Computed values

When AlAs₂Ga₂P in No. 156 (under uniaxial strain of -1.2% in the [0001] direction) is calculated with GLLB-SC, the computed E_gap is 1.5 eV.
We ran GW (G0W0@PBE) on rutile (titania) (under uniaxial strain of +2% in the [100] direction) and found that its computed Eg^dir is 3.314 eV. In the lab, unstrained TiO2 (rutile, P42/mnm) shows a smallest direct gap of 3.2 eV.
When BiKTe₂ in No. 166 (+1.6% equibiaxial strain in (0001)) is calculated with DFT-r2SCAN, the E(ε) − E(0) is 3.082 meV/atom and the mean biaxial stress (tension positive) is 0.812 GPa.
We ran PET-OMat-S (machine-learned potential) on CoPt₃Si₄ in No. 6 and found that its B0 is 181 GPa.
When ZnVO2S in P4/mmm is calculated with DFT-PBE, the volume is 14 Å3/atom.
We ran DFT (LDA) on In2GaSe2S2 in P3m1 and found that its volume is 25 Å3/atom.
When 2H-lead diiodide (+1.5% equibiaxial strain in (0001)) is calculated with rev-vdW-DF2 (remark: without LO-TO splitting), the top zone-centre optical mode is 107 cm-1. When PbI2 (P-3m1) is measured, the highest zone-centre phonon is 93.97 cm⁻¹ (film, Raman spectroscopy).
We ran DFT-r2SCAN on HfN₄Sc₃ in No. 221 (remark: without LO-TO splitting) and found that its top zone-centre optical mode is 549 cm-1.
We ran MACE-MPA-0 (machine-learned potential) on NiSi2 in Fm-3m and found that its isotropic shear modulus μ (Hill approximation) is 49.88 GPa, its isotropic Young's modulus in the Voigt–Reuss–Hill (VRH) scheme is 135.8 GPa, its elastic constant C11 is 219.7 GPa, its elastic constant C12 is 135.8 GPa and its elastic constant C44 is 56.02 GPa.
When PtSeTe in No. 156 is calculated with DFT (LDA), the volume is 21 Å3/atom.
When CHfN₂Nb₂ in No. 44 (under uniaxial strain of -2.4% in the [010] direction) is calculated with DFT-PBEsol, the volume is 11 Å3/atom.
We ran DFT (LDA) on BiTe₃Y in No. 160 (+1.6% equibiaxial strain in (0001)) and found that its volume is 33 Å3/atom.
We ran PET-OMAD-S (machine-learned potential) on BiMgNa in No. 129 and found that its formation energy from the elements is -0.4 eV atom⁻¹.
When ilmenite cadmium metastannate in No. 148 (under uniaxial strain of +3% in the [0001] direction) is calculated with GLLB-SC (remark: doubtful), the harmonic mean of the directional hole effective masses is 3.212 m_e.
We ran DFT-PBE on O₆Pb₂RuTi in No. 25 and found that its magnetic moment is 0.1 Bohr magnetons per atom.
When AgInO in No. 67 is calculated with PBEsol+U, the computed E_gap is 0.0 eV.